Calculated properties

When MnIrSi [Pnma] is calculated with DFT (r2SCAN), the volume per atom is 14 Å3/atom.
When YPtGa [Pnma, orthorhombic] is calculated with DFT (r2SCAN), the shear modulus μ is 35 GPa and the Young's modulus of elasticity is 95 GPa.
When rhombohedral perovskite barium cerium oxide is calculated with r2SCAN+rVV10, the volume per atom is 17 Å3/atom. Experimentally, it has a volume of 17.32 Å³/atom (diffraction).
We ran r2SCANh on Ag₈InAl₇O₁₆ [P1, triclinic] and found that its volume per atom is 13 Å3/atom.